{"compound": "La2Zr2O5Se2", "space_group": "I4/mmm", "system": "at 6 GPa", "method": "HSE06", "computed minimum direct band gap [eV]": 2.564}
{"compound": "rock-salt magnesium selenide", "space_group": "Fm-3m, No. 225", "system": "-3% equibiaxial strain in (001)", "method": "GW (G0W0 from LDA)", "computed minimum direct band gap [eV]": 3.728, "experiment": "unstrained MgSe (zincblende, F-43m): band gap = 4.0 eV"}
{"compound": "Mg2 S1 Te1", "space_group": "P3m1, No. 156", "system": "pressurized to 4 GPa", "method": "PBE0", "computed minimum direct band gap [eV]": 3.167}
{"compound": "S2 Sc1", "space_group": "C2/m, No. 12", "system": "fixed LuS2 cell", "method": "PBEsol", "computed minimum direct band gap [eV]": 1.633}
{"compound": "CsAgCdO2", "space_group": "C2/m", "method": "HSE06", "computed minimum direct band gap [eV]": 2.523}
{"compound": "Be1 S1 Te1 Zn1", "space_group": "R3m, No. 160", "system": "ε_[0001] = +0.8%, uniaxial", "method": "HSE06", "computed minimum direct band gap [eV]": 1.718}
{"compound": "Al2 Mg1 O6 Ti1", "space_group": "R3, No. 146", "system": "ε_[0001] = -1.2%, uniaxial", "method": "AM05", "computed minimum direct band gap [eV]": 3.600}
{"compound": "alpha-LaS2", "space_group": "P21/c", "method": "r²SCANh", "computed minimum direct band gap [eV]": 1.944}
{"compound": "Cd2 Hg1 S4 Zn1", "space_group": "R3m, No. 160", "method": "PBEsol", "computed minimum direct band gap [eV]": 0.527}
{"compound": "B1 In1 N2", "space_group": "P-4m2, No. 115", "system": "pressurized to 4.5 GPa", "method": "PBEsol", "computed minimum direct band gap [eV]": 0.833}
{"compound": "Ag1 Hf1 Nb1 O5", "space_group": "C2/c, No. 15", "method": "GW (G0W0 from r²SCAN)", "computed minimum direct band gap [eV]": 4.094}
{"compound": "chalcopyrite BeGeN2", "system": "+0.8% equibiaxial strain in (001)", "method": "LDA", "computed minimum direct band gap [eV]": 3.120, "experiment": "unstrained BeGeN2 (Pmc21): band gap = 4.9 eV (powder, diffuse reflectance)"}